First-principles data

formula & space group & case & method & remark & result & experiment \\
\hline
Al₆Co(221) surface & Cmcm, no. 63 & spin polarization neglected & r2SCAN & - & work function Φ 4.29 eV & - \\
BaSiO₃ & C2/c, no. 15 & - & HSE06, with r2SCAN's spin-orbit correction & - & calculated energy gap of the photodiode's absorbing layer 6.28 eV & - \\
Co₂GeAs & P2₁/c, no. 14 & - & r2SCAN & - & mass density 8.53 g/cc; energy above the convex hull of competing phases -10 meV atom⁻¹; cohesion energy 4.20 eV atom⁻¹; electronic density of states at the Fermi level N(EF) 0.20 per eV per atom & - \\
SnCdAg₂Te₄ & I4̄, no. 82 & temperature: 900, bands: hse06, carriers: electrons, doping: 19 & strained cells' levels (r2SCAN, without spin-orbit coupling) & - & electron deformation potential 4.5 eV & - \\
CuGd₃O₆ & P1̄, no. 2 & temperature: 300 & r2SCAN+U & - & r2SCAN+U BTE 4ph share of heat-carrying phonon scattering at T = 300 K 11.4 %; phonon mean free path at 50% cumulative lattice thermal conductivity at 300 K (BTE, r2SCAN+U) 21.5 nm; enhancement of lattice thermal conductivity by isotopic purification at 300 K (r2SCAN+U) 0.45 % & - \\
BiSc₅Sb₄ & C2/m, no. 12 & - & r2SCAN & - & mass density 5.93 g/cc; energy above the convex hull of competing phases 4 meV atom⁻¹; cohesion energy 4.32 eV atom⁻¹; electronic density of states at the Fermi level N(EF) 0.15 per eV per atom & - \\
Li4BaP2 & R-3m & - & r2SCAN & - & compression modulus 41 GPa & - \\
HfTe₂ & P3̄m1, no. 164 & - & r2SCAN & - & r.m.s. velocity on the Fermi surface 4.85 10⁵ m/s; a-axis plasma frequency 2.47 eV; plasma frequency along the b axis 2.47 eV; plasma energy along the c direction 1.13 eV & - \\
Ga₃CuAs₂Te₂ & P4̄m2, no. 115 & - & r2SCAN+rVV10 & - & formation energy -0.36 eV atom⁻¹ & - \\
NiCoLaAs₂(201) surface & P4/nmm, no. 129 & spin polarization neglected & r2SCAN & - & surface energy 1.16 J/m² & - \\
SnHf₂C MAX phase & P6₃/mmc, no. 194 & - & r2SCAN & - & compression modulus 148 GPa & bulk modulus = 169 GPa (211 MAX phase, hexagonal, powder, 300 K, high-pressure energy-dispersive XRD in DAC) \\
Cr₂MgS₄ & C2/m, no. 12 & - & HSE06 & - & calculated direct gap Eg^dir 2.47 eV & - \\
PdBa₂ & Pnma, no. 62 & - & PBEsol & - & total magnetic moment per atom 0.00 μ_B/atom & - \\
InSiAs & Imm2, no. 44 & - & Boltzmann equation in r2SCAN+rVV10 & - & fractional contribution of intermode tunnelling to κph at T = 300 K from the phonon Boltzmann equation in r2SCAN 0.23 %; max/min LTC anisotropy at 300 K (DFT-r2SCAN + BTE) 1.55; lowest directional κL at 300 K (r2SCAN, phonon BTE) 14.40 W m-1 K-1; mean relative spectral width of the phonon modes at 300 K from Boltzmann transport theory at the r²SCAN level 0.56 %; average lattice thermal conductivity at 300 K (r2SCAN+rVV10) 17.9 W m-1 K-1 & - \\
SnCe₃(100) surface & Pm3̄m, no. 221 & - & r2SCAN & - & surface energy 0.90 J/m² & - \\
ordered NiIn₀.₂Al₀.₈ & P4/mmm, no. 123 & - & linear response in r2SCAN & - & electron-phonon coupling constant λ 0.29 & - \\
olivine Mg₂GeO₄ & - & - & Boltzmann equation in r2SCAN & - & fractional contribution of intermode tunnelling to κph at T = 300 K from the phonon Boltzmann equation in r2SCAN 5.24 %; max/min LTC anisotropy at 300 K (DFT-r2SCAN + BTE) 1.90; lowest directional κL at 300 K (r2SCAN, phonon BTE) 5.31 W m-1 K-1; mean relative spectral width of the phonon modes at 300 K from Boltzmann transport theory at the r²SCAN level 1.55 %; isotropic average of the lattice thermal conductivity at 300 K at the r2SCAN level 8.14 W m-1 K-1 & - \\
TaBaS₃(303̄1) surface & P6₃/mmc, no. 194 & - & r2SCAN & - & surface energy 0.43 J/m² & - \\
KPd2O3 & R-3m & - & r2SCAN & - & mass density 5.00 g/cc; energy above the convex hull of competing phases -48 meV atom⁻¹; cohesion energy 3.85 eV atom⁻¹ & - \\
SnNiO₃ & R3̄, no. 148 & - & r2SCAN & - & formation energy -1.53 eV atom⁻¹ & - \\
α-AlLiO₂ & R3̄m, no. 166 & - & HSE06 & - & calculated direct gap Eg^dir 8.57 eV; mass density 3.43 g/cc; energy above the convex hull of competing phases -81 meV atom⁻¹ & density = 3.401 g/cm³ (α) \\
ordered CdTe₀.₇₅Se₀.₂₅ & Pmm2, no. 25 & - & r2SCAN & - & electron-phonon coupling strength calculated with r2SCAN at a hole concentration of 0.1 per atom 0.26; r2SCAN logarithmically averaged phonon energy ħω_log at a doping of 0.1 holes per atom 5.6 meV; anisotropic Tc at a doping of 0.1 holes per atom (r2SCAN) 0.0 K; superconducting Tc at 0.1 holes/atom (r2SCAN) 0.0 K & - \\
AgInS2 & Pna21 & - & strained cells' levels (r2SCAN, without spin-orbit coupling) & - & deformation potential E_def of the valence band 2.7 eV & - \\
ScSbS₃ & Pnma, no. 62 & - & a fit to the RPA's screening (on r2SCAN's bands) & - & range-separation parameter of the model dielectric function 1.26 Å⁻¹ & - \\
AlPd₂Y & P6₃/mmc, no. 194 & - & r2SCAN & - & minimum over directions of the phonon-limited resistivity ρ at 300 K (r2SCAN, with SOC correction if any) 14.23 μΩ·cm & - \\
Mn₃SiC & Cmcm, no. 63 & - & G₀W₀@PBEsol & - & electron lifetime at 2 eV (G0W0 on PBEsol) 3.4 fs; electron inelastic mean free path at 2 eV (G0W0 on top of PBEsol) 0.7 nm; electron inelastic mean free path at 5 eV (G0W0 on top of PBEsol) 0.5 nm; inelastic lifetime τ of 2 eV holes from PBEsol-based G0W0 2.7 fs; inelastic mean free path λh for holes at 2 eV from one-shot GW with a PBEsol starting point 0.5 nm; majority/minority spin ratio of the hot-electron mean free path at 2 eV from one-shot GW on top of PBEsol 5.3 & - \\
Ge₃Te₄ & Fd3̄m, no. 227 & - & r2SCAN & - & mass density 5.62 g/cc; energy above the convex hull of competing phases 117 meV atom⁻¹; cohesion energy 2.90 eV atom⁻¹; electronic density of states at the Fermi level N(EF) 0.29 per eV per atom & - \\
W₂Sr₃O₉ & C2/c, no. 15 & - & r2SCANh & - & volume 12.8 Å^3/atom & - \\
CuAlGeS4 & I-4 & - & the Bethe-Salpeter equation for an X-ray absorption spectrum (on r2SCAN's bands) & - & BSE absorption cross-section at the first S K-edge peak 0.21 Mb & - \\
Ti₂CrO₅ & P1̄, no. 2 & - & r2SCAN+U & - & lowest optical phonon frequency 169 cm-1 & - \\
Be2SnSiSb4 & I-4 & (112) surface & r2SCAN & may be polar & surface energy 0.73 J/m² & - \\
δ-Pd2Al3 & P-3m1 & - & r2SCAN & - & current spin polarization (I_maj − I_min)/(I_maj + I_min) 0.00 %; ωp,min over all directions 5.01 eV; max. eigenvalue of the ωp tensor 6.29 eV; ρλ product 14.6 10⁻¹⁶ Ω m²; (ρλ)_min (best transport axis) 12.9 10⁻¹⁶ Ω m²; ρ × λ (worst-case axis) 19.8 10⁻¹⁶ Ω m² & - \\